Within PBEsol, InGa₆As₇ (R3m) (at p = 2 GPa) is found to have a V/N of 22.8 Å^3/atom.
Al₃NPAs (P3m1) (+0.75% [0001] uniaxial strain) was studied in vdW-DF-cx, where its V/N equals 18.1 Å^3/atom.
Within CHGNet 0.3.0 (machine-learned potential), VO₂ (I4₁/amd) is found to have a V/N of 11.4 Å^3/atom. Measurements on VO2 (P21/c) find a volume of 9.79 Å³/atom (diffraction).
Within SevenNet-0 (machine-learned potential), CeZnCuO₄ (I4mm) is found to have a V/N of 12.4 Å^3/atom.